trigonal PdAuSn2 (space group #164), at p = 2 GPa
functional: r2SCAN meta-GGA
elastic tensor component C13: 90.27 GPa
elastic tensor component C33: 172.3 GPa
elastic tensor component C44: 51.95 GPa
Poisson's ratio νH in the Hill approximation: 0.380
polycrystalline longitudinal sound velocity: 3.784 km/s
transverse elastic wave velocity in the polycrystal: 1.663 km/s

monoclinic W2Se (space group #12)
functional: r2SCAN meta-GGA
electronic DOS in a window of about ±0.4 eV centered on the Fermi energy: 0.528 states/eV per atom

orthorhombic titanium orthosilicate (space group #65)
functional: DFT (PBEsol)
remark: doubtful
lowest zone-centre optic mode frequency (negative when imaginary): 91.56 1/cm
mean electronic dielectric constant ε∞: 5.741
directionally averaged long-wavelength refractive index: 2.396

Be5Fe (space group F-43m), spins ferromagnetic
functional: r2SCAN meta-GGA
electronic DOS in a window of about ±0.4 eV centered on the Fermi energy: 0.421 states/eV per atom
spin polarization P close to the Fermi level: -68.57 %
largest on-site spin moment: 1.860 Bohr magnetons

orthorhombic NaAgS (space group #67)
functional: TASK
remark: doubtful
orientationally averaged effective hole mass (harmonic average): 0.932 m_0

Cr3Sn (space group Pm-3n)
functional: PET-OMat-S (machine-learned potential)
lowest zone-centre optic mode frequency (negative when imaginary): 92.02 1/cm

tetragonal TaPd (space group #129)
functional: r2SCAN meta-GGA
lattice parameter along the a axis: 3.291 Å
c-axis lattice parameter: 6.073 Å
crystal density: 14.51 g/cm3
mean NN distance: 2.699 Å
min. Pd–1NN distance: 2.699 Å
longest Pd–X distance (X = first-shell neighbor): 3.291 Å

Heusler TiRu2Ga (space group #225)
functional: PET-OMat-S (machine-learned potential)
isotropic shear modulus μ (Hill approximation): 82.56 GPa
Young's modulus (Voigt–Reuss–Hill average): 218.5 GPa
elastic tensor component C11: 300.1 GPa
elastic tensor component C12: 159.7 GPa
elastic tensor component C44: 91.99 GPa
Poisson's ratio νH in the Hill approximation: 0.324

Cu4AlInS6 (space group Cm), +1% uniaxial strain along [001]
functional: DFT (PBEsol)
V/N: 18.6 Å³ per atom

monoclinic C10H6Tl2F4N4 (space group #12), at p = 1 GPa
functional: N12
calculated smallest direct gap: 1.556 eV

MgZnSn2P4O16 (space group C2/m), +3% biaxial strain in the (001) plane
functional: MACE-MPA-0 (machine-learned potential)
strain energy: 15.44 meV atom⁻¹
mean in-plane normal stress in the tension-positive convention: 6.300 GPa

hexagonal palladium monosilicide (space group #194), at p = 3 GPa
functional: revTPSS
V/N: 15.1 Å³ per atom
experiment: PdSi (Pnma) at ambient pressure: volume 14.51 Å³/atom (diffraction)